Calculations on TlNbGe2 in P63mc with PBE yield a mean atomic volume of 22.0 Å3/atom.
When InGaO3 (P63/mmc) is measured, the volume is 11.42 Å³/atom (diffraction). With PBEsol, we obtain for the indium gallium oxide InGaO3 in Cm, no. 8 a mean atomic volume of 11.9 Å3/atom.
Calculations on Si2GeO6 in C222, no. 21 (+1.6% biaxial strain in the (001) plane) with PBEsol yield a mean atomic volume of 14.8 Å3/atom.
Measurements on Ni (Fm-3m) find a volume of 10.94 Å³/atom (diffraction). With r²SCAN, we obtain for hcp Ni a mean atomic volume of 10.5 Å3/atom.
With PBE, we obtain for GeCTe4 in C2, no. 5 a mean atomic volume of 35.6 Å3/atom.
With r²SCAN, we obtain for the zirconium vanadium silicide ZrVSi2 in Pmmm, no. 47 a mean atomic volume of 15.4 Å3/atom.
With PET-OMAD-S+D3(BJ) (machine-learned potential), we obtain for the indium gallium nitride InGa2N3 in P3m1, no. 156 (+2% biaxial strain in the (0001) plane) a mean atomic volume of 12.8 Å3/atom.
With PET-OMat-S (machine-learned potential), we obtain for the Pt-Ni compound PtNi3 in Pmmm, no. 47 a mean atomic volume of 12.1 Å3/atom.
Calculations on TaNb2CN2 in Immm, no. 71 (+1% uniaxial strain along [010]) with PBEsol yield a mean atomic volume of 10.8 Å3/atom.
Calculations on PtPdSi2 in Pmn21 (+0.8% biaxial strain in the (001) plane) with LDA yield a mean atomic volume of 14.7 Å3/atom.
With PBE, we obtain for defect chalcopyrite ZnGa2S4 in I-4, no. 82 a mean atomic volume of 21.6 Å3/atom.
Calculations on the cesium potassium chromium arsenide CsKCr4As4 in C2/m, no. 12 with PBE yield a mean atomic volume of 21.0 Å3/atom.
With PBE+D3, we obtain for MgSiN2 in R3m, no. 160 a mean atomic volume of 10.9 Å3/atom.
Calculations on Zn2SSe in P3m1, no. 156 with PBEsol yield a mean atomic volume of 20.7 Å3/atom.
As measured, unstrained AlPO4 (P3121) has a volume of 12.89 Å³/atom (diffraction). With MACE-MPA-0 (machine-learned potential), we obtain for α-AlPO4 (-2.4% biaxial strain in the (11-20) plane) a mean atomic volume of 13.3 Å3/atom.
With PBE+D3, we obtain for the indium gallium selenide InGaSe2 in P-6m2, no. 187 a mean atomic volume of 27.4 Å3/atom.